First-principles data

InTeCl [C2/m] was studied in SCAN (remark: doubtful: it includes the strain energy of another functional's geometry), where its ΔE_f equals -0.77 eV per atom.
Within hybrid DFT (HSE06), Cr5Al2CN2 [#166] (FM state) is found to have a density of states N(E) averaged over approximately E_F ± 0.4 eV of 0.208 states/eV per atom, a DOS spin polarization near E_F of -41.39 % and a largest on-site spin moment of 2.489 μ_B.
Within DFT (PBEsol), ZrIrSi [#11] is found to have a density of states N(E) averaged over approximately E_F ± 0.4 eV of 0.550 states/eV per atom and an E − E(P-62m) of 1.67 meV atom⁻¹.
Within LDA (VWN), Rb [#141] is found to have a theoretical electronic band gap of 0.00 eV. When Rb (Im-3m) is measured, the band gap is 0 eV (a metal, no gap).
Within CHGNet 0.3.0 (machine-learned potential), face-centered cubic Nb is found to have an average volume per atom of 18.9 Å3/atom. When Nb (Im-3m) is measured, the volume is 18.07 Å³/atom (diffraction).
Within DFT (PBEsol), Ti2CoAl5 [#123] is found to have an average volume per atom of 14.5 Å3/atom.
Cs2AlGaS4 [#5] was studied in DFT (PBEsol), where its ΔE_f equals -1.20 eV per atom.
Within HSE06+D3, IF5 [#36] ((001)-plane biaxial strain: +2%) is found to have an average volume per atom of 17.5 Å3/atom. Experiment gives unstrained IF5 (C2/c) a volume of 15.91 Å³/atom (diffraction).
Within hybrid DFT (HSE06), ScBiGa2O6 [P-3] (on the lattice of YScGa2O6) is found to have a theoretical lowest direct bandgap of 3.809 eV.
Ba2Sr4N3H3 [#12] was studied in hybrid DFT (HSE06), where its theoretical lowest direct bandgap equals 2.610 eV.
In2BiSb [#11] was studied in HSE12s (remark: doubtful), where its density of states N(E) averaged over approximately E_F ± 0.2 eV equals 0.175 states/eV per atom.
Within SevenNet-l3i5 (machine-learned potential), VRhTe [F-43m] is found to have a ΔE_f of -0.25 eV per atom.
MgRh6Pt [#12] (pressurized to 7.5 GPa) was studied in MACE-MPA-0 (machine-learned potential), where its average volume per atom equals 14.0 Å3/atom.
rutile TiO2 [P42/mnm] was studied in DFT (r2SCAN), where its average volume per atom equals 10.5 Å3/atom. Experiment gives TiO2 (P42/mnm) a volume of 10.39 Å³/atom (diffraction).
Within DFT (PBEsol), RbSbF4 [#5] is found to have an average volume per atom of 19.4 Å3/atom.
Within DFT (r2SCAN), Pb2Ge2SSe3 [#65] is found to have a theoretical electronic band gap of 0.00 eV.